DFT results

Ba4Cu2Au in P-1, chemically ordered, C2/m by optB88-vdW -> density of states within about 0.4 eV of the Fermi energy 0.667 states/eV per atom
RuCoNi2Si8 in R-3m by vdW-DF2 -> density of states within about 0.4 eV of the Fermi energy 0.276 states/eV per atom
Pt10NiPd in P2/m by DFT-PBEsol -> density of states within about 0.4 eV of the Fermi energy 1.143 states/eV per atom, spin polarisation of the electronic states near the Fermi level -4.01 %, largest on-site spin moment 0.366 μ_B
InAl3As4 in Cmmm by DFT-r2SCAN -> density of states within about 0.4 eV of the Fermi energy 0.387 states/eV per atom
Ba3Ta2CrO9 in P-3m1, [0001] axis strained uniaxially by -1% by DFT-PBEsol -> density of states within about 0.4 eV of the Fermi energy 0.131 states/eV per atom, spin polarisation of the electronic states near the Fermi level -78.86 %, largest on-site spin moment 2.044 μ_B, E_strain 1.025 meV atom⁻¹, uniaxial normal stress (compression negative) -2.569 GPa
TiNb3S4Se4 in P3m1 by vdW-DF-cx -> density of states within about 0.4 eV of the Fermi energy 0.637 states/eV per atom, largest on-site spin moment 0.002 μ_B
TaNb2Co8Al in R3m, spin-unpolarized by DFT (LDA) -> density of states within about 0.4 eV of the Fermi energy 1.327 states/eV per atom, energy difference ΔE relative to the calculation started from ferromagnetic (FM) order 0.00 meV per Co atom
D03 Fe3Si, AFM stacking of FM (110) layers by DFT-PBEsol -> density of states within about 0.4 eV of the Fermi energy 1.165 states/eV per atom, largest on-site spin moment 2.566 μ_B, total energy with respect to the ferromagnetically initialised solution 100.3 meV per Fe atom; vs experiment: Fe3Si (Fm-3m): ordered moment = 1.2 μB (for Fe)